Computed values

Formula	Space group	System	Theory	Remark	Result	experimental value
C32H28CaO14PbS4	C2/m	(010) surface, ending in 2 O (out of C2O2) over S (out of C2S), 2 H, 2 C (out of C2S), 2 C, 2 H, 2 C (out of C2O2) and 2 C, from the bulk band edges	r2SCAN+rVV10	-	E_vac − E_VBM 7.41 eV	-
ErB2C2	P4/mbm	(101)-oriented surface, BC-terminated, with BC beneath	r2SCAN	-	E_vac − E_F 4.05 eV	-
CeNbO4	C2/c	(110) surface, ending in CeO over O, from the bulk band edges	r2SCAN+U	-	EA 1.23 eV	-
Ni0.25Mg0.75PdF6	R-3	random alloy	r2SCAN+U	-	average Ni–F nearest-neighbor distance 1.99 Å; average Mg–F nearest-neighbor distance 1.99 Å	-
AgSnO(AsO4)	C2/c	As-on-Sn antisite, atomic chemical potentials pinned by the products of host decomposition	r2SCAN with HSE06 band edges	further charges may be stable	E_f(q = +1, E_F = E_VBM) -0.40 eV; E_f(q = -1, E_F = E_VBM) 3.42 eV	-
orthorhombic barium disilicide	Pnma	(001)-oriented surface, Ba-terminated, with 2 Si beneath, from the bulk band edges	r2SCAN	-	EA 2.03 eV	BaSi2 (Pnma): electron affinity 3.2 eV (film)
triclinic silver dimolybdate	-	Sr replacing Ag, 2i site, fractional coordinates 0.23, 0.73, 0.54, in equilibrium with the competing phases the host would decompose into	r2SCAN with HSE06 band edges	further charges may be stable	E_f(q = +1, E_F = E_VBM) -0.65 eV; E_f(q = 0, E_F = E_VBM) 1.87 eV	-
La4Si2O7S3	I41/amd	La monovacancy, 16h site at (0, 0.01, 0.34)	r2SCAN with HSE06 band edges	-	E_ZPL (electron capture, initial charge -2) 2.51 eV; relaxation energy for electron capture in charge state -2 0.73 eV; average phonon energy for electron capture in charge state -2 50 meV; lower bound on the HR factor for electron capture at charge -2 14.7; classical nonradiative multiphonon (NMP) barrier for electron capture in charge state -2 1.07 eV; luminescence band maximum for radiative capture of an electron by the defect with charge -2 1.77 eV	-
Sr2SnO4	P42/ncm	(100) surface, ending in half a plane of O over O, from the bulk band edges	HSE06	-	EA 2.48 eV	-
TaRh2	Pnma	neutral Rh monovacancy, 4c site (0.06, 0.25, 0.78), under Rh-rich conditions	r2SCAN	-	unrelaxed formation energy E_f 2.46 eV; net moment change 0.0 μB	-
UTeS	Pnma	(100) surface, ending in Te over S	r2SCAN	-	E_vac − E_F 5.27 eV	-
Nb2P4O15	P21	small hole polaron	r2SCAN	-	polaron binding energy 1.08 eV; height of the level above the top of the valence band 2.75 eV; strain energy of the distorted lattice 1.67 eV	-
Gd0.625Sc0.375AlO3	Pnma	random alloy	r2SCAN	-	site-averaged size of the atomic-sphere spin moment on gadolinium 6.84 μB	-
TaNbS4	Pm	-	r2SCAN+rVV10	-	hull distance 0.0 meV/atom; density 5.65 g/cm^3; formation energy with SOC -1.220 eV atom⁻¹; cohesive energy including spin-orbit coupling 5.69 eV atom⁻¹	-
MnFe2Ge2	Pmma	(001)-oriented surface, FeGe-terminated, with 2 Mn beneath	r2SCAN	-	E_vac − E_F 4.46 eV	-
GdFeO3-type SRO	-	(010)-oriented surface, SrO-terminated, with O beneath	r2SCAN	-	E_vac − E_F 2.05 eV	SrRuO3 (perovskite, Pnma): work function 5.2 eV
cubic perovskite YRh3B	-	(111)-oriented surface, terminated by half a plane of B, with YRh3 beneath	r2SCAN	-	average surface stress (f_xx + f_yy)/2 (positive in tension) 1.9 N/m	-
rhombohedral lithium niobate	R3c	(11-20)-oriented surface, terminated by half a plane of O, with half a plane of O and O beneath, from the bulk band edges	r2SCAN	-	E_vac − E_VBM 8.46 eV	-
Ba2Mn3As2O2	I4/mmm	(001)-oriented surface, As-terminated, with 2 Mn beneath	r2SCAN	-	E_vac − E_F 5.39 eV	-
HZO	Pc	Y–Y defect pair (Y_{Zr}–Y_{Zr}), ordered mixed crystal	r2SCAN	the host may rearrange around Y_Zr–Y_Zr(+1); the host may rearrange around Y_Zr(+1)	pairing energy ((Y_{Zr}–Y_{Zr})• formed from Y_{Zr}× + Y_{Zr}•, positive means attraction) 0.34 eV	-
CdPo	F-43m	(111) surface, ending in Po over Cd	r2SCAN+rVV10	-	E_vac − E_F 5.87 eV	-
Co8RhS8	Fm-3m	-	r2SCAN	-	magnetic moment per atom 0.00 Bohr magnetons per atom	-
A-site-ordered perovskite YCu3Mn4O12	Im-3	-	r2SCAN+U	-	cell volume per atom 9.6 A^3/atom	volume 9.63 Å³/atom (diffraction)
Eu3NbO6	P21/c	(010) surface, ending in O over O and EuO	r2SCAN	-	surface energy 0.99 J/m^2	-